Q: What does r2SCAN meta-GGA give for ordered CdSe$_{0.25}$Te$_{0.75}$ (Cmmm)?
A: The density is 7.044 g/cm³, the ⟨d$_{NN}$⟩ is 2.962 Å, the a-axis lattice constant is 8.497 Å, the unit-cell parameter b is 11.99 Å, the c-axis lattice parameter is 4.217 Å and the mean bond length between the Cd site and its 6 nearest neighbours is 2.995 Å.

Q: What does DFT (PBEsol) give for Hf$_{5}$Mg (P4/mmm)?
A: The min. optical phonon freq. at Γ (imag. as negative) is 46.73 cm⁻¹.

Task: estimate the DFT (PBEsol) result for L10 VIr (P4/mmm).
Answer: DOS within ~0.2 eV of E$_{F}$ 1.063 states/eV per atom and Fermi-surface average of v$_{F}$ 4.557 10⁵ m/s

Q: What does HSE06 hybrid DFT give for AlLa$_{2}$ (P4/mmm)?
A: The cell volume per atom is 31.3 Å3/atom.

Q: What does PET-OMAD-S (machine-learned potential) give for LaZr3N4 (Pm-3m) (remark: without LO-TO splitting)?
A: The highest-frequency Γ mode without LO–TO splitting is 544 cm⁻¹.

Q: What does BEEF-vdW give for LaVO$_{4}$ (I4$_{1}$/a) (started as I41/a)?
A: The energy relative to the I41/amd phase is 37.54 meV/atom.

Q: What does DFT-LDA give for Cs2AlH5 (P4/mmm)?
A: The min. optical phonon freq. at Γ (imag. as negative) is 55.17 cm⁻¹.

Task: estimate the optB86b-vdW result for ordered ZnGe$_{0.5}$Si$_{0.5}$N$_{2}$ (I$\bar{4}$2m) (-2% uniaxial strain along [001]).
Answer: energy relative to the unstrained structure 2.677 meV/atom and uniaxial stress (tension positive) -3.792 GPa

Task: estimate the TASK result for Ag$_{2}$HgGeS$_{4}$ (I$\bar{4}$2m).
Answer: theoretical direct band gap 1.080 eV

Q: What does DFT (PBEsol) give for Sr$_{2}$AlTaO$_{6}$ (P4/mmm)?
A: The bulk modulus B$_{0}$ is 181 GPa.

Task: estimate the DFT-LDA result for TiTaMo2 (Fm-3m) (remark: without LO-TO splitting).
Answer: highest-frequency Γ mode without LO–TO splitting 274 cm⁻¹

Q: What does PET-OMat-S (machine-learned potential) give for SiTe$_{2}$ (I$\bar{4}$2d)?
A: The cell volume per atom is 35.8 Å3/atom.

Q: What does r2SCAN meta-GGA give for Ta2Si3Ge5 (R3m)?
A: The enthalpy of formation is 0.48 eV per atom.

Q: What does DFT (PBEsol) give for KAgCdSe2 (P2/c)?
A: The bulk modulus B$_{0}$ is 19 GPa.

Task: estimate the DFT (PBEsol) result for Ba3SrCo2Pd2N2 (Fmmm).
Answer: enthalpy of formation -0.46 eV per atom

Task: estimate the r2SCAN meta-GGA result for CaCdZn$_{2}$S$_{4}$ (Amm2) (-0.75% uniaxial strain along [100]).
Answer: static ε$_{r}$ 8.5

Task: estimate the MACE-MPA-0 (machine-learned potential) result for ordered Ga$_{2}$Si$_{0.5}$Ge$_{0.5}$S (I$\bar{4}$).
Answer: modulus of rigidity (Hill average) 25.23 GPa, isotropic Young's modulus in the Voigt–Reuss–Hill (VRH) scheme 66.41 GPa, maximum zone-centre vibrational frequency of the computational cell 314.5 cm⁻¹, enthalpy of mixing ΔH$_{mix}$ from the I$\bar{4}$2d end members Ga$_{2}$GeS and Ga$_{2}$SiS -2.795 meV/atom, ν$_{VRH}$ 0.316 and longitudinal sound velocity v$_{l}$ (polycrystalline) 4.760 km/s

Task: estimate the r2SCAN meta-GGA result for TiCoNiGa (I-4m2) (at 4 GPa).
Answer: a-axis lattice constant 3.804 Å, c-axis lattice parameter 6.610 Å, density 8.166 g/cm³, ⟨d$_{NN}$⟩ 2.520 Å and mean bond length between the Ni site and its 12 nearest neighbours 2.576 Å

Task: estimate the PET-OMat-S (machine-learned potential) result for BaCu$_{2}$HfS$_{4}$ (I222) (+2.4% uniaxial strain along [100], other dimensions held).
Answer: energy relative to the unstrained structure 3.234 meV/atom and uniaxial stress (tension positive) 1.699 GPa

Q: What does HSEsol give for LiH (Fm-3m)?
A: The theoretical band gap is 3.81 eV.

Q: What does HSE06 hybrid DFT give for MoAuSe$_{4}$ (P2/m)?
A: The enthalpy of formation is -0.15 eV per atom.

Q: What does r2SCAN meta-GGA give for ordered Cs$_{0.25}$Rb$_{0.25}$Li$_{0.5}$Br (Amm2) (remark: doubtful)?
A: The orientationally averaged effective hole mass (harmonic average) is 1.290 m_e.

Q: What does r2SCAN+D4 give for cubic ZnO$_{2}$ (+0.5% biaxial strain in the (110) plane)?
A: The theoretical band gap is 2.86 eV.
As measured, ZnO2 (Pa-3) has a band gap of 4.5 eV (nanostructure, optical measurement).

Task: estimate the r2SCAN+rVV10 result for Cr3N2 (R-3m) (on the lattice of Mo3N2).
Answer: DOS within ~0.2 eV of E$_{F}$ 1.008 states/eV per atom

Q: What does DFT (PBEsol) give for InBSb$_{2}$ (P$\bar{4}$m2) (+1.6% uniaxial strain along [001], other dimensions held)?
A: The in-plane ρ$_{0}$ × λ (⊥ c) is 80.33 10⁻¹⁶ Ω m², the out-of-plane (c-axis) ρλ product is 95.94 10⁻¹⁶ Ω m², the energy relative to the unstrained structure is 2.148 meV/atom and the uniaxial stress (tension positive) is 1.655 GPa.

Q: What does r2SCAN meta-GGA give for SrAl$_{2}$Te$_{4}$ (I422)?
A: The a-axis lattice constant is 8.400 Å, the c-axis lattice parameter is 6.717 Å, the density is 4.568 g/cm³, the ⟨d$_{NN}$⟩ is 2.763 Å, the minimum distance from Sr to its nearest neighbors is 3.539 Å and the maximum distance from Sr to its first-shell neighbors is 3.539 Å.

Task: estimate the DFT (PBEsol) result for BaAg$_{2}$SiS$_{3}$Se (P1).
Answer: min. optical phonon freq. at Γ (imag. as negative) 39.72 cm⁻¹

Q: What does Stillinger-Weber (force field) give for Cd4S3Te (R3m) (remark: without LO-TO splitting)?
A: The highest-frequency Γ mode without LO–TO splitting is 368 cm⁻¹.

Task: estimate the HSE06 hybrid DFT result for ordered Mg$_{0.25}$Hg$_{0.5}$Zn$_{0.25}$Se (R3m).
Answer: theoretical band gap 0.91 eV

Task: estimate the r2SCAN meta-GGA result for Mo$_{2}$Cr$_{3}$Fe (R$\bar{3}$m) (at 4 GPa) (remark: without LO-TO splitting).
Answer: highest-frequency Γ mode without LO–TO splitting 392 cm⁻¹

Task: estimate the DFT (PBEsol) result for Cs$_{2}$TlCl$_{3}$ (Immm).
Answer: electron band mass 0.67 m_e

Q: What does HISS give for ordered Mg$_{0.25}$Cd$_{0.25}$Hg$_{0.5}$S (I$\bar{4}$2m)?
A: The cell volume per atom is 24.5 Å3/atom.